{"formula": "LiCuVO4", "sg": "Imma", "xc": "HSEsol", "calculated minimum vertical gap between the valence and conduction bands [eV]": 3.42, "lab value": "optical gap = 2.15 eV (single crystal, along b, ellipsometry on cooling)"}
{"formula": "skutterudite cobalt triarsenide", "sg": "Im-3", "xc": "BLYP", "heat of formation [eV per atom]": -0.15}
{"formula": "barite-type potassium chlorate(VII)", "xc": "PBE0", "heat of formation [eV per atom]": -0.64, "lab value": "formation enthalpy = -432.75 kJ/mol, or -0.74753 eV/atom (298 K)"}
{"formula": "titanium(III) oxychloride", "sg": "Pmmn", "xc": "r2SCAN+D4", "C33 [GPa]": 27.2, "C44 [GPa]": 10.3, "C66 [GPa]": 49.9}
{"formula": "CsCl-type TlBr", "sg": "Pm-3m", "case": "on the r2SCAN+rVV10 structure", "xc": "CAM-B3LYP", "calculated minimum vertical gap between the valence and conduction bands [eV]": 5.01, "lab value": "smallest direct gap = 3.05 eV (optical)"}
{"formula": "farringtonite Mg3(PO4)2", "sg": "P21/c", "xc": "r2SCAN+D3", "calculated band-gap energy [eV]": 6.01}
{"formula": "gamma-germanium(IV) nitride", "xc": "optB86b-vdW", "heat of formation [eV per atom]": -0.10, "lab value": "Ge3N4 (phase not stated): formation enthalpy = -61.9 kJ/mol (298 K)"}
{"formula": "hardystonite (Ca2ZnSi2O7)", "xc": "revPBE", "heat of formation [eV per atom]": -2.60}
{"formula": "intermetallic ScCu2", "sg": "I4/mmm", "xc": "HSEsol", "volume per atom [A^3/atom]": 14.7}
{"formula": "lithium thiogermanate", "sg": "Pnma", "xc": "DFT-PBEsol", "calculated band-gap energy [eV]": 2.38, "lab value": "band gap = 4.13 eV (orthorhombic)"}
{"formula": "La3LuSe6", "sg": "Pnnm", "xc": "BLYP", "lattice constant a [angstrom]": 15.101, "unit cell dimension b [angstrom]": 18.168, "unit-cell parameter c [angstrom]": 4.266, "lab value": "a = 14.62, b = 17.574, c = 4.154 Å (193 K, diffraction, on the paper's own axes)"}
{"formula": "Cr2O3", "sg": "R-3c", "xc": "BLYP", "C33 [GPa]": 310, "C44 [GPa]": 134, "C66 [GPa]": 93.7, "lab value": "C33 = 362 GPa (single crystal), C44 = 159 GPa (single crystal)"}